{"formula": "monoclinic Mg3ZnSi2O8", "sg": "Cm", "xc": "r2SCAN meta-GGA", "CBM effective mass [m_e]": 0.41}
{"formula": "rhombohedral KLaAg2I6 (potassium lanthanum silver iodide)", "sg": "R3", "xc": "DFT (PBEsol)", "G_H [GPa]": 4.71, "polycrystalline Young's modulus (Hill) [GPa]": 13.24, "second-order elastic constant C11 [GPa]": 30.22, "second-order elastic constant C12 [GPa]": 22.58, "second-order elastic constant C13 [GPa]": 18.61}
{"formula": "tetragonal Ti-Cr compound Ti5Cr", "sg": "P4/mmm", "xc": "r2SCAN+rVV10", "V/N [A^3/atom]": 16.1}
{"formula": "MgSnBr6", "sg": "R-3", "case": "-1.5% biaxial strain in the (0001) plane", "xc": "r2SCAN+D3(BJ)", "strain energy E_s [meV atom⁻¹]": 2.059, "average of the two in-plane principal stresses (tension taken as positive) [GPa]": -0.817}
{"formula": "tetragonal KTaAs2 (potassium tantalum arsenide)", "sg": "I-42d", "case": "(001) in-plane biaxial strain of +0.8%", "xc": "r2SCAN+SOC", "strain energy E_s [meV atom⁻¹]": 0.446, "average of the two in-plane principal stresses (tension taken as positive) [GPa]": 0.266}
{"formula": "rhombohedral IrGe (iridium germanide)", "sg": "R-3m", "measured": "IrGe (Pnma): formation enthalpy = -66.2 kJ/mol (by direct synthesis calorimetry)", "xc": "optB88-vdW", "remark": "doubtful: it includes the strain energy of another functional's geometry", "ΔH_f [eV per atom]": 0.03}
{"formula": "tetragonal YZn2Ge (yttrium zinc germanide)", "sg": "P4/mmm", "case": "(001) in-plane biaxial strain of +1.6%", "xc": "AM05", "density of states N(E) averaged over approximately E_F ± 0.2 eV [states/eV per atom]": 0.291, "average Fermi velocity [10⁵ m/s]": 8.898, "strain energy E_s [meV atom⁻¹]": 5.439, "average of the two in-plane principal stresses (tension taken as positive) [GPa]": 2.905}
{"formula": "rhombohedral CaZnBr2 (calcium zinc bromide)", "sg": "R-3m", "case": "keeping the CaHgBr2 lattice", "xc": "DFT (PBEsol)", "remark": "without LO-TO splitting", "maximum zone-center phonon frequency (no LO-TO splitting) [cm-1]": 233}
{"formula": "tetragonal MgZnRh2N2 (magnesium zinc rhodium nitride)", "sg": "P4/mmm", "xc": "HSE12s", "density of states N(E) averaged over approximately E_F ± 0.2 eV [states/eV per atom]": 0.491, "G_H [GPa]": 71.47, "polycrystalline Young's modulus (Hill) [GPa]": 188.5, "second-order elastic constant C11 [GPa]": 205.4, "second-order elastic constant C12 [GPa]": 90.18, "second-order elastic constant C13 [GPa]": 149.6}
{"formula": "tetragonal Ca-Ir-Ga compound CaIrGa3", "sg": "I4mm", "xc": "DFT (PBEsol)", "ΔH_f [eV per atom]": -0.49}
{"formula": "K2GaH5", "sg": "P4/mmm", "xc": "RPA@r2SCAN", "ΔH_f [eV per atom]": -0.14}
{"formula": "Al3N2Sb", "sg": "P3m1", "xc": "r2SCAN meta-GGA", "ΔH_f [eV per atom]": -0.85}
{"formula": "tetragonal Mg-Zr-Ni compound MgZrNi2", "sg": "P4/mmm", "xc": "HSE06 hybrid DFT", "lowest zone-center optical phonon frequency (negative if imaginary) [cm-1]": 132.4}
{"formula": "CdLaY", "sg": "Cmcm", "xc": "PET-MAD-S 1.6 (machine-learned potential)", "ΔH_f [eV per atom]": -0.24}
{"formula": "InGaPAs", "sg": "Pmm2", "xc": "HSE06 hybrid DFT", "remark": "without LO-TO splitting", "maximum zone-center phonon frequency (no LO-TO splitting) [cm-1]": 347}
{"formula": "trigonal Ga2BSb3", "sg": "P3m1", "xc": "DFT-LDA", "V/N [A^3/atom]": 24.1}
{"formula": "orthorhombic Sr-Pt-Zn-Ga compound SrPtZn2Ga", "sg": "Imm2", "xc": "PET-MAD-S 1.6 (machine-learned potential)", "V/N [A^3/atom]": 20.2}
{"formula": "orthorhombic WIn2BiO8 (tungsten indium bismuth oxide)", "sg": "Cmmm", "xc": "vdW-DF-C09", "density of states N(E) averaged over approximately E_F ± 0.4 eV [states/eV per atom]": 0.135}
{"formula": "BaSrAg2S2Se", "sg": "Cm", "xc": "r2SCAN meta-GGA", "V/N [A^3/atom]": 27.0}
{"formula": "orthorhombic Cu2HgGeS2Te2", "sg": "Fmm2", "xc": "DFT (PBEsol)", "θ_D from the mean sound velocity [K]": 216.3}
{"formula": "BaPb4SnS6", "sg": "C2/m", "xc": "HSE06 hybrid DFT", "mean interatomic distance between barium and its 6 nearest neighbouring atoms [Å]": 3.103, "mean interatomic distance between lead and its 6 nearest neighbouring atoms [Å]": 3.009}
{"formula": "cubic Ba-Mg compound BaMg", "sg": "Pm-3m", "xc": "HSE03", "calculated energy band gap [eV]": 0.00}
{"formula": "YZr2Cu", "sg": "P4mm", "xc": "SCAN", "ΔH_f [eV per atom]": -0.10}
{"formula": "monoclinic Mg4InGaSb2N8", "sg": "Pm", "xc": "r2SCAN+D3(BJ)", "remark": "doubtful: it includes the strain energy of another functional's geometry", "ΔH_f [eV per atom]": -0.54}